{"formula": "orthorhombic BaV2O6·H2O", "sg": "P212121", "xc": "HSEsol", "lattice constant a [Å]": 7.310, "lattice constant b [Å]": 8.901, "lattice constant c [Å]": 9.847}
{"formula": "L21 Co2VGa", "lab value": "a = 5.779 Å", "xc": "r2SCAN", "lattice constant a [Å]": 5.692}
{"formula": "monoclinic BGSe (BaGa4Se7)", "sg": "Pc", "lab value": "volume 26.01 Å³/atom (93 K, diffraction)", "xc": "PBE+D3", "volume [Å³/atom]": 26.1}
{"formula": "chalcopyrite-type zinc silicon diphosphide", "lab value": "formation enthalpy -123.9 kJ/mol", "xc": "HSE06+D3", "formation energy [eV/atom]": -0.38}
{"formula": "gillespite I (BaFeSi4O10)", "xc": "LAK", "elastic constant C33 [GPa]": 93.4, "elastic constant C44 [GPa]": 20.1, "elastic constant C66 [GPa]": 46.9}
{"formula": "calcite calcium carbonate", "xc": "B3LYP", "theoretical least direct gap [eV]": 7.55}
{"formula": "cubic trivanadium silicide", "lab value": "a = 4.723 Å (X-ray diffraction)", "xc": "HSE06", "lattice constant a [Å]": 4.659}
{"formula": "GdScO3", "sg": "Pnma", "lab value": "static permittivity 23.8 (capacitance at room temperature)", "xc": "r2SCAN+rVV10, with HSE06's ε∞", "static dielectric constant": 24.7}
{"formula": "YSi2", "sg": "P6/mmm", "lab value": "a = 3.83, c = 4.14 Å (diffraction)", "xc": "rVV10", "lattice constant a [Å]": 4.121, "lattice constant c [Å]": 3.975}
{"formula": "Mg7Si4O14(OH)2", "sg": "C2", "xc": "r2SCANh", "theoretical least direct gap [eV]": 6.35}
{"formula": "lacunar spinel AlV4S8", "sg": "F-43m", "xc": "PBEsol", "spin moment of V [μB]": 0.12}
{"formula": "monoclinic Na2In2SiS6", "sg": "Cc", "xc": "B3LYP", "lattice constant a [Å]": 12.284, "lattice constant b [Å]": 8.012, "lattice constant c [Å]": 12.576, "cell angle β [degrees]": 108.29}
{"formula": "half-Heusler LiCdP", "lab value": "a = 6.1 Å (MgAgAs type)", "xc": "HSEsol", "lattice constant a [Å]": 6.032}
{"formula": "InI", "sg": "Cmcm", "xc": "HSE06", "theoretical band gap [eV]": 1.86}
{"formula": "scacchite (manganous chloride)", "sg": "R-3m", "xc": "vdW-DF3-opt2", "remark": "in its own antiferromagnetic order", "net magnetic moment [μB/atom]": 0.00}
{"formula": "gurimite (barium orthovanadate)", "lab value": "a = 5.781, c = 21.289 Å (powder X-ray diffraction)", "xc": "PBE", "lattice constant c [Å]": 21.412}
{"formula": "wolframite nickel tungsten oxide", "lab value": "ordered moment 2.25 μB (single crystal, for Ni, single-crystal neutron diffraction)", "xc": "MS2", "spin moment of Ni [μB]": 1.61}
{"formula": "Heusler Co2FeGe", "sg": "Fm-3m", "lab value": "formation enthalpy -46 kJ/mol (give or take 0.022, at 298 K, by direct synthesis calorimetry)", "xc": "PBE0", "formation energy [eV/atom]": -0.31}
{"formula": "fcc elemental lead", "lab value": "bulk modulus 43 GPa (fcc)", "xc": "B3LYP", "bulk modulus [GPa]": 38}
{"formula": "orthorhombic Ga2SnGeS6", "sg": "Fdd2", "xc": "r2SCANh", "formation energy [eV/atom]": -0.60}
{"formula": "cubic Pd3Pb", "sg": "Pm-3m", "lab value": "volume 16.16 Å³/atom (diffraction)", "xc": "r2SCAN", "volume [Å³/atom]": 17.0}
{"formula": "tetragonal TlInSe2", "sg": "I4/mcm", "lab value": "C11 42.11 GPa (single crystal, ultrasonic pulse-echo overlap), C12 12.59 GPa (single crystal, ultrasonic pulse-echo overlap), C13 8.93 GPa (single crystal, ultrasonic pulse-echo overlap)", "xc": "AM05", "isotropic shear modulus [GPa]": 13.0, "isotropic Young's modulus [GPa]": 33.1, "isotropic Poisson's ratio": 0.278, "elastic constant C11 [GPa]": 38.3, "elastic constant C12 [GPa]": 14.8, "elastic constant C13 [GPa]": 12.9}
{"formula": "spinel cadmium selenochromite", "lab value": "a = 10.74 Å (cubic spinel, 300 K, X-ray diffraction)", "xc": "HSEsol", "lattice constant a [Å]": 10.693}
{"formula": "cubic silicon(IV) iodide (SiI4)", "sg": "Pa-3", "lab value": "a = 11.99 Å (cubic, X-ray diffraction)", "xc": "PBE0", "lattice constant a [Å]": 12.978}